DFT (r2SCAN) predicts that WNi in P4/mmm (+0.8% biaxial strain in the (001) plane) has a perpendicular strain ε_⊥ along the (001) normal of -0.870 %. DFT-LDA predicts that Zn2CaP2 in P-3m1, #164 ((0001) plane strained biaxially by -1%) has an orientationally averaged effective hole mass (harmonic average) of 0.206 mₑ, a total energy per atom referenced to zero strain of 2.206 meV per atom and a mean in-plane stress (negative in compression) of -2.046 GPa. DFT (PBEsol) gives Ge2Si3C3Sn2 in R3m (+2% biaxial strain in the (0001) plane) a perpendicular strain ε_⊥ along the (0001) normal of -0.771 %. In the lab, TiSi (Pnma) shows a = 6.55, b = 3.64, c = 4.99 Å (published cell of synthetic TiSi, on the paper's own axes). In the lab, unstrained TiSi (Pnma) shows a density of 4.32 g/cm³ (X-ray). DFT (PBEsol) predicts that FeB-type TiSi in Pnma (-1.5% biaxial strain in the (010) plane) has a lattice constant a of 6.355 Å, a cell length b of 3.660 Å, a c of 4.890 Å, a ρ_calc of 4.436 g/cm3, a mean nearest-neighbor separation of 2.454 Å and a d_min(Ti–first shell) of 2.518 Å. DFT (PBEsol) predicts that TiHfBiNaO6 in F-43m, #216 (remark: without LO-TO splitting) has a highest-frequency Γ mode without LO–TO splitting of 887 cm^-1. DFT (PBEsol) predicts that GaInSc2S6 in R3, #146 has a cell volume per atom of 20.4 Å^3/atom. DFT (PBE) gives NbTiS4 in Cmmm, #65 (remark: doubtful: it includes the strain energy of another functional's geometry) a formation energy from the elements of -1.04 eV atom⁻¹. DFT (PBEsol) predicts that CaF2-type cobalt disilicide ((001)-plane biaxial strain: -4.5%, cell clamped out of plane) has a mean nearest-neighbor separation of 2.238 Å, a d_min(Co–first shell) of 2.238 Å and a maximum first-shell bond length around cobalt of 2.238 Å. vdW-DF predicts that Sn2LaKO6 in P4/mmm, #123 (remark: doubtful: it includes the strain energy of another functional's geometry) has a formation energy from the elements of -2.10 eV atom⁻¹. PBE0@PBE gives Ga2BP3 in Imm2, #44 (at a pressure of 10 GPa) a theoretical band gap of 2.05 eV. DFT (PBEsol) gives MgZnO2 in Cm (+0.75% biaxial strain in the (001) plane) a maximum first-shell bond length around oxygen of 2.000 Å and a perpendicular strain ε_⊥ along the (001) normal of -0.829 %. DFT-LDA predicts that Al3GaO6 in R3 has a cell volume per atom of 8.6 Å^3/atom. Measurements on PtSi (Pnma) find a volume of 14.95 Å³/atom (diffraction). SevenNet-0 (machine-learned potential) predicts that platinum silicide (PtSi) in Fm-3m, #225 has a cell volume per atom of 15.9 Å^3/atom. PBE+U predicts that VLi4O4F in Cc, #9 has a magnetic moment of 0.00 μB/atom. DFT (PBEsol) predicts that a sheet of Ga2ScLi3S6 has a mean nearest-neighbor separation of 2.341 Å, a thickness between the outermost atoms of 2.554 Å, a lattice constant a of 5.696 Å, a cell length b of 17.10 Å and a mean distance between the scandium site and the 4 closest atoms of 2.453 Å. PBE0@PBE gives a sheet of GaInS2 a theoretical band gap of 3.38 eV.